Calculated properties

According to GFN1-xTB (tight binding), B20 cobalt monosilicide (#198) has a cell volume per atom of 11.5 A^3/atom.
At the GGA-PBEsol level, ordered WTiSi1.5Ge0.5 (#25) (under biaxial strain of +2% in the (010) plane) shows a cell volume per atom of 14.9 A^3/atom.
According to MACE-MPA-0 (machine-learned potential), Zn2STe (P3m1) has a cell volume per atom of 24.8 A^3/atom.
According to GGA-PBEsol, CuPt-ordered GaP0.5As0.5 has a cell volume per atom of 21.3 A^3/atom.
At the r²SCAN level, B2 AuZn (Pm-3m) shows a cell volume per atom of 15.7 A^3/atom. In experiments on it, the volume is 15.48 Å³/atom (diffraction).
According to GGA-PBEsol, ordered Ta0.5Nb0.5As0.5P0.5 (#25) has a cell volume per atom of 16.3 A^3/atom.
At the GGA-PBEsol level, TiMoNi4 (#216) shows a cell volume per atom of 12.0 A^3/atom.
According to MACE-MPA-0 (machine-learned potential), layered hexagonal scandium nitride (wurtzite starting geometry) has a cell volume per atom of 13.4 A^3/atom. Experimentally, ScN (Fm-3m) has a volume of 10.94 Å³/atom (diffraction).
At the GGA-PBE level, T′-phase lanthanum cuprate (at 2 GPa) shows a cell volume per atom of 14.4 A^3/atom. In the lab, La2CuO4 (Cmce) at ambient pressure shows a volume of 13.63 Å³/atom (diffraction).
According to DFT-LDA, AlGa3As4 (Cc) has a cell volume per atom of 22.3 A^3/atom.
According to PET-OMat-S (machine-learned potential), InAl7N8 (Cm) (+0.8% uniaxial strain along [100]) has a cell volume per atom of 11.3 A^3/atom.
According to MACE-MPA-0 (machine-learned potential), CoIr2NiSi4 (#6) (at 8 GPa) has a cell volume per atom of 12.8 A^3/atom.
At the vdW-DF-C09 level, NiAs-type chromium monotelluride (#194) shows a cell volume per atom of 22.3 A^3/atom. In experiments on CrTe (P63/mmc), the volume is 21.31 Å³/atom (diffraction).
According to Tersoff (force field), CSi7 (#8) has a cell volume per atom of 17.1 A^3/atom.
According to GGA-PBE, ordered Sn0.25Ge0.5Si0.25 (#8) has a cell volume per atom of 25.8 A^3/atom.
At the GGA-PBEsol level, Y2Ti2O5S2 (YTOS) (#139) shows a cell volume per atom of 14.5 A^3/atom.
According to GGA-PBEsol, HgZnSeTe (R3m) has a cell volume per atom of 28.4 A^3/atom.
According to r²SCAN, ordered AlP0.5As0.25Sb0.25 (#25) has a cell volume per atom of 23.1 A^3/atom.
At the r²SCAN level, CuZr (#8) (under biaxial strain of +0.5% in the (001) plane) shows a cell volume per atom of 17.4 A^3/atom.
According to MACE-MPA-0 (machine-learned potential), PtNiGeSi (#11) has a cell volume per atom of 14.6 A^3/atom.
At the rev-vdW-DF2 level, Ge4SSe2Te (Pm) shows a cell volume per atom of 24.3 A^3/atom.
According to GGA-PBE, Hf2Nb (P-3m1) (at 1 GPa) has a cell volume per atom of 21.2 A^3/atom.
According to GGA-PBEsol, ordered Cd0.25Zn0.75O (#6) (ε_[010] = +2%, uniaxial) has a cell volume per atom of 12.9 A^3/atom.
At the PET-OMat-S (machine-learned potential) level, Mn2OTe (Pmm2) (remark: doubtful: it relaxed to a cell whose proportions differ from the given one's by over 8%) shows a cell volume per atom of 21.1 A^3/atom.
According to Vashishta (force field), zinc-blende InP (F-43m) has a cell volume per atom of 25.3 A^3/atom. Experimentally, it has a volume of 25.03 Å³/atom (diffraction).
According to PBE+D3(BJ), InAlO3 (#160) has a cell volume per atom of 12.0 A^3/atom.
According to GGA-PBEsol, Ga4PAs3 (Pmm2) has a cell volume per atom of 22.0 A^3/atom.
At the MACE-MPA-0+D3(BJ) (machine-learned potential) level, Al4TeSeS2 (P3m1) shows a cell volume per atom of 24.9 A^3/atom.
At the GGA-PBEsol level, TaTiN2 (#38) shows a cell volume per atom of 10.1 A^3/atom.
At the DFT-LDA level, ordered In0.5GaAl0.5O3 (#146) (ε_[1-100] = -1.5%, uniaxial) shows a cell volume per atom of 9.8 A^3/atom.
According to GGA-PBE, ordered Ba0.5Ca0.5Al3.5Ga0.5 (#3) has a cell volume per atom of 22.6 A^3/atom.
According to GGA-PBEsol, GdBi2O4I (P4/mmm) (at 4 GPa) has a cell volume per atom of 17.3 A^3/atom. Experimentally, GdBi2O4I (P4/mmm) at ambient pressure has a volume of 18.45 Å³/atom (diffraction).